zircon-type LuPO4 (I41/amd)
functional: r2SCAN
G: 76 GPa
modulus of elasticity in tension: 197 GPa
experimental value: shear modulus = 73.3 GPa (Hill average of elastic constants measured by Brillouin scattering), Young's modulus = 192.1 GPa (Hill average of elastic constants measured by Brillouin scattering)

rhombohedral Li₆Ni₂CuN₃ (R3̄, no. 148)
functional: PBEsol
G: 44 GPa
modulus of elasticity in tension: 111 GPa

monoclinic FeSiO₄ (C2/c, no. 15)
functional: r2SCAN+U
G: 68 GPa
modulus of elasticity in tension: 170 GPa

MnCo2As (P4/nmm)
functional: r2SCAN
G: 54 GPa
modulus of elasticity in tension: 139 GPa

tetragonal Ti₃CrC₄ (I4/mmm, no. 139)
functional: r2SCAN
G: 170 GPa
modulus of elasticity in tension: 416 GPa

B1 cadmium oxide
functional: r2SCAN
G: 53 GPa
modulus of elasticity in tension: 143 GPa

Co3PdCu4 (P4/mmm)
functional: r2SCAN
G: 67 GPa
modulus of elasticity in tension: 179 GPa

orthorhombic MnIrB (Amm2, no. 38)
functional: r2SCAN
G: 104 GPa
modulus of elasticity in tension: 270 GPa

CdZnSnSb2Te (P3m1)
functional: r2SCAN+rVV10
G: 19 GPa
modulus of elasticity in tension: 51 GPa

E-phase TiNiSi
functional: r2SCAN
G: 115 GPa
modulus of elasticity in tension: 286 GPa

orthorhombic Dy₂MgS₄ (Cmc2₁, no. 36)
functional: PBEsol
G: 37 GPa
modulus of elasticity in tension: 96 GPa

tetragonal zinc thiogallate (ZnGa₂S₄) (P4̄2m, no. 111)
functional: PBEsol
G: 33 GPa
modulus of elasticity in tension: 83 GPa

triclinic Cu₇MgO₈ (P1̄, no. 2)
functional: r2SCAN+U+rVV10
G: 55.2 GPa
modulus of elasticity in tension: 146 GPa

trigonal Zr₇B₈N₃ (P3̄m1, no. 164)
functional: r2SCAN
G: 209.1 GPa
modulus of elasticity in tension: 490 GPa

hexagonal ZnMoN₂ (P6₃mc, no. 186)
functional: r2SCAN
G: 112 GPa
modulus of elasticity in tension: 294 GPa

rhombohedral PbSnPo₂ (R3̄m, no. 166)
functional: r2SCAN+rVV10
G: 27 GPa
modulus of elasticity in tension: 67 GPa